{"compound": "monoclinic Al2 Ga3 N2 P3", "space_group": "No. 8", "system": "neutral vacant Ga site (VGa) (site 1 of 3), 30-atom cell, from the pure elements", "method": "DFT-HSE06", "remark": "doubtful: it includes the strain energy of another functional's geometry", "formation enthalpy [eV]": 3.96}
{"compound": "AcZnAsO", "space_group": "P4/nmm", "system": "(100) surface, 6.2 Å film", "method": "DFT-r2SCAN", "valence band maximum below the vacuum level [eV]": 3.55}
{"compound": "dittmarite-type KH2MnPO5", "system": "(100)-oriented surface, 5.7 Å film", "method": "LDA+U", "remark": "not the ground state", "electron affinity [eV]": 2.16}
{"compound": "tetragonal ordered W1.5Mo0.5Cr", "space_group": "No. 123", "system": "(101)-oriented surface, 5.8 Å film", "method": "DFT-HSE06", "computed band-gap energy [eV]": 0.00}
{"compound": "NbCo4Au", "space_group": "F-43m", "method": "r2SCAN+rVV10", "density of states within about 0.4 eV of the Fermi energy [states/eV per atom]": 0.995, "DOS spin polarization near EF [%]": -52.78, "maximum atom-resolved spin moment [μB]": 1.815}
{"compound": "orthorhombic Al6 Hf3 Nb3 Pd4", "space_group": "No. 38", "method": "r2SCAN+SOC", "density of states within about 0.4 eV of the Fermi energy [states/eV per atom]": 0.538}
{"compound": "Sc3GeTe2", "space_group": "Fddd", "system": "(001) surface, 18.0 Å film", "method": "DFT (LDA)", "remark": "doubtful: it includes the strain energy of another functional's geometry", "surface energy σ [J/m²]": 1.49}
{"compound": "tetragonal Ag1 As1 O4 Zn1", "space_group": "No. 82", "system": "(100)-oriented surface, 7.5 Å film", "method": "DFT (LDA)", "electron affinity [eV]": 5.77}
{"compound": "tetragonal La2 Mo1 O6", "space_group": "No. 142", "system": "Mo-site Pt (PtMo), 1 in 4", "method": "DFT-PBEsol", "computed largest gap near EF [eV]": 0.808, "computed gap between the highest occupied and lowest unoccupied levels [eV]": 0.059, "lab value": "La2 Mo1 O6 (I41/acd): optical gap 3.65 eV (at an unstated temperature, by reflection spectroscopy, on a powder)"}
{"compound": "orthorhombic Hg1 S3 Se2 Zn4", "space_group": "No. 44", "system": "(100)-oriented surface, 5.9 Å film", "method": "DFT (LDA)", "electron affinity [eV]": 4.08}
{"compound": "tetragonal Nb1 Ni1 O4", "space_group": "No. 109", "method": "DFT-HSE06", "maximum atom-resolved spin moment [μB]": 1.032}
{"compound": "Ga3AlP2As2", "space_group": "Fmm2", "method": "DFT-r2SCAN", "θD from elastic constants [K]": 408.9}
{"compound": "tetragonal O4 Tm1 V1", "space_group": "No. 88", "system": "(001)-oriented surface, 5.5 Å film", "method": "N12", "remark": "doubtful: it includes the strain energy of another functional's geometry", "surface energy σ [J/m²]": 0.52}
{"compound": "SrPt2GaAl", "space_group": "I-4m2", "system": "Au substituting for Pt, 1 in 10", "method": "r2SCAN+SOC", "remark": "doubtful: it includes the strain energy of another functional's geometry", "substitutional energy [eV]": 0.67}
{"compound": "monoclinic Ag2 S1 Se1 Te1", "space_group": "No. 8", "method": "DFT-HSE06", "computed band-gap energy [eV]": 0.00}
{"compound": "cubic Ir1 Sn2", "space_group": "No. 225", "system": "Sn-site Pd (PdSn), 1 in 16", "method": "r2SCAN+SOC", "density of states within about 0.4 eV of the Fermi energy [states/eV per atom]": 0.454}